Computed values

## YNiSb [F-43m]
HSE06 results
volume: 21.0 Å³/atom
expt.: volume = 20.96 Å³/atom (diffraction)

## C15 ZrZn2 [Fd-3m]
vdW-DF2 results
lattice constant a: 7.580 Å
expt.: a = 7.41 Å (cubic)

## alpha-tin monoselenide
rev-vdW-DF2 results
isotropic shear modulus: 18.9 GPa
isotropic Young's modulus: 47.0 GPa
isotropic Poisson's ratio: 0.242
elastic constant C11: 60.5 GPa
elastic constant C12: 10.9 GPa
elastic constant C13: 14.0 GPa
expt.: shear modulus = 9.7 GPa (ultrasonic pulse echo), Young's modulus = 39 GPa (α), Poisson's ratio = 0.22 (α)

## demicheleite-(Cl) (BiSCl) [Pnma]
HSE06+D3 results
calculated band gap: 2.47 eV
expt.: band gap = 1.89 eV (experimental value quoted from Springer Materials)

## Sr2SnSe5 [P21212]
HSEsol results
volume: 26.4 Å³/atom
expt.: volume = 26.77 Å³/atom (293 K, diffraction)

## double perovskite barium yttrium tantalate [Fm-3m]
HSE06 results
calculated least direct gap: 5.00 eV
expt.: band gap = 4.6 eV (powder, diffuse reflectance)

## LaAl [Cmcm]
BLYP results
volume: 28.1 Å³/atom

## barium manganite (BaMnO3) [P63mc]
AM05 results
spin moment of Mn: 2.10 μB
expt.: BaMnO3 (hexagonal, P63/mmc): ordered moment = 3 μB (for Mn, 1.8 K)

## Cu3Au-type Pd3Sn
MS2 results
lattice constant a: 3.989 Å
expt.: a = 3.976 Å (L1_2)

## GdCd4O(BO3)3 [Cm]
PBE+D3 results
spin moment of Gd: 6.78 μB

## wurtzite CdS [P63mc]
vdW-DF2 results
remark: without LO-TO splitting
highest zone-center phonon: 264 cm-1
expt.: CdS (F-43m): highest zone-centre phonon = 246 cm⁻¹ (film, 4.1 nm, 100 K, in situ resonant Raman)

## Ba2GaSe4 [P21/c]
revTPSS results
calculated least direct gap: 1.19 eV
expt.: band gap = 1.63 eV (UV/vis/NIR diffuse reflectance)

## nickel orthotellurate (Ni3TeO6) [R3]
PBE+D3 results
remark: D3 may have made this false
volume: 10.5 Å³/atom
expt.: volume = 10.34 Å³/atom (diffraction)

## D019 lanthanum trialuminide
optB88-vdW results
volume: 22.5 Å³/atom

## wurtzite magnesium telluride
PET-OMATPES (a learned potential that was trained on r2SCAN), at its own relaxed structure and not DFT's results
formation energy: -1.07 eV/atom
expt.: formation enthalpy = -208 kJ/mol (wurtzite (B4), 298 K)

## niobium iron antimonide half-Heusler
PBE0 results
elastic constant C33: 373 GPa
elastic constant C44: 74.1 GPa
elastic constant C66: 74.1 GPa

## orthorhombic iodine
PBEsol results
volume: 39.7 Å³/atom
expt.: volume = 42.63 Å³/atom (diffraction)

## thortveitite-type manganese(II) pyrophosphate [C2/m]
PBE+U results
electronic permittivity: 3.10

## CASN (CaAlSiN3) [Cc]
LDA results
volume: 11.4 Å³/atom

## Mg2GeSe4 [Pnma]
HSE06 results
calculated least direct gap: 2.60 eV
expt.: band gap = 2.02 eV (orthorhombic, single crystal)

## cubic perovskite KMnF3 [Pm-3m]
revPBE results
remark: in its own antiferromagnetic order
magnetic moment: 0.00 μB/atom

## CoCO3 [R-3c]
r2SCAN+U results
calculated band gap: 3.23 eV

## NaAlGe [P4/nmm]
r2SCAN+D4 results
formation energy: -0.24 eV/atom

## rocksalt europium(II) telluride
r2SCANh results
volume: 36.1 Å³/atom
expt.: volume = 35.68 Å³/atom (diffraction)